Compound, Symmetry, Case, Functional, Result, measured
Zn₂Ga₃AlO₈, R3̄m, (0001) in-plane biaxial strain of +3%, PBEsol+D3(BJ), theoretical E_g 2.43 eV, -
zinc blende InSb, -, -, HSE06, atomic volume 35.1 Å³ per atom, volume 34.12 Å³/atom (diffraction)